{"formula": "trigonal Mg2Zn2S3Se", "sg": "P3m1, #156", "xc": "PBE", "lattice constant a [Å]": 3.992, "lattice constant c [Å]": 13.02, "density [g/cm³]": 3.276, "mean distance to the nearest neighbour [Å]": 2.419}
{"formula": "trigonal BiSbTe2", "sg": "P3m1, #156", "xc": "PBE+D3(BJ)", "lattice constant a [Å]": 4.293, "lattice constant c [Å]": 24.75, "density [g/cm³]": 7.388, "mean distance to the nearest neighbour [Å]": 3.050}
{"formula": "orthorhombic CoFeB", "sg": "Ima2, #46", "case": "(001) plane strained biaxially by -0.8%", "xc": "PBEsol", "lattice constant a [Å]": 4.114, "lattice constant b [Å]": 4.936, "lattice constant c [Å]": 5.003, "density [g/cm³]": 8.211, "mean distance to the nearest neighbour [Å]": 2.098, "shortest distance from B to its first shell of neighbours [Å]": 2.057}
{"formula": "GeSe", "case": "two-dimensional structure, uniaxial Δa/a0 = +0.75%, with a the shortest lattice vector", "xc": "PBEsol", "lattice constant a [Å]": 3.971, "lattice constant b [Å]": 4.030, "mean distance to the nearest neighbour [Å]": 2.504, "height between the outermost atoms [Å]": 2.651, "shortest distance from Se to its first shell of neighbours [Å]": 2.504, "longest distance from Se to its first shell of neighbours [Å]": 2.680}
{"formula": "L12 Pd3Fe", "sg": "Pm-3m", "xc": "PBEsol", "lattice constant a [Å]": 3.825, "density [g/cm³]": 11.13, "mean distance to the nearest neighbour [Å]": 2.705, "shortest distance from Pd to its first shell of neighbours [Å]": 2.705, "longest distance from Pd to its first shell of neighbours [Å]": 2.705, "lab value": "a = 3.849 Å"}
{"formula": "tetragonal Ca2MnOsO6", "sg": "I4/m, #87", "xc": "PBE+U", "lattice constant a [Å]": 5.508, "lattice constant c [Å]": 8.074}
{"formula": "In2Ga3AlP6", "sg": "Cm", "case": "-0.8% biaxial strain in the (100) plane", "xc": "PBEsol", "lattice constant a [Å]": 20.60, "lattice constant b [Å]": 3.906, "lattice constant c [Å]": 6.441, "density [g/cm³]": 4.175, "mean distance to the nearest neighbour [Å]": 2.374, "shortest distance from P to its first shell of neighbours [Å]": 2.317}
{"formula": "orthorhombic TaNb2N3", "sg": "Immm, #71", "xc": "r²SCAN", "lattice constant a [Å]": 3.111, "lattice constant b [Å]": 4.401, "lattice constant c [Å]": 9.431, "density [g/cm³]": 10.52, "mean distance to the nearest neighbour [Å]": 2.174, "shortest distance from Ta to its first shell of neighbours [Å]": 2.141}